First-principles data

Formula & Symmetry & Case & Theory & Remark & Result & experimental value \\
\hline
2H-WTe2 & P63/mmc & Hf substituting for W, 1 in 8 & PBE0 & doubtful & calculated max. energy gap near E$_F$ 0.777 eV; calculated E$_{LUMO}$ − E$_{HOMO}$ 0.777 eV & WTe2 (1T' monolayer, Pmn21): band gap = 0.06 eV (monolayer, film, doped, ARPES) \\
V$_2$Nb$_4$C$_3$ & - & (10$\bar{1}$0)-oriented film, t$_{film}$ ≈ 9 Å, surface ∥ parent {11-20}_hex, W replacing the outermost Nb & r2SCAN & - & calculated VBM–CBM gap 0.00 eV & - \\